HSE06 run on In6BAsP2Sb4 (space group Cm) finished: calculated bandgap = 0.17 eV
evGW0@r²SCAN run on strontium chromium tantalum oxide (Sr₂CrTaO₆) (space group #124) (remark: not the ground state) finished: calculated bandgap = 2.93 eV
vdW-DF-C09 run on scandium indium gallium nitride (ScIn₂Ga₂N₅) (space group #44) finished: calculated bandgap = 0.73 eV
revTPSS run on magnesium oxide (MgO) (space group #160) finished: calculated bandgap = 3.46 eV [observed: MgO (NaCl type, Fm-3m): band gap = 8.0 eV]
r2SCAN run on Sr-Ni-Mg-Zn compound Sr₂Ni₄Mg₃Zn₃ (space group #191) finished: calculated bandgap = 0.00 eV
RS-DDH run on barium cadmium tungsten oxide (Ba₂CdWO₆) (space group #225), fixed Ba₂ZnWO₆ cell finished: calculated bandgap = 4.72 eV
r2SCAN run on Sc-Au-Ga compound Sc₂AuGa₃ (space group #156), applied [0001]–[112̄0] shear of +3.6% finished: calculated bandgap = 0.00 eV
TM run on Mg5SSeTe3 (space group R3m), +1.2% uniaxial strain along [1-100] finished: calculated bandgap = 1.88 eV
HSE06 run on chalcopyrite CuAlS₂ (space group #122), (001) in-plane biaxial strain of +0.5% finished: calculated bandgap = 3.18 eV [observed: unstrained CuAlS2 (I-42d): band gap = 3.5 eV (optical absorption and thermoreflectance)]
HSE06 run on Cd2Ge2Sb3P (space group C2), on the lattice of Zn2Ge2Sb3P finished: calculated bandgap = 0.92 eV
evGW@r²SCAN run on KMnSb (space group P4/nmm) finished: calculated bandgap = 1.71 eV
r2SCAN run on InB₄P₅ (space group #160) finished: calculated bandgap = 0.00 eV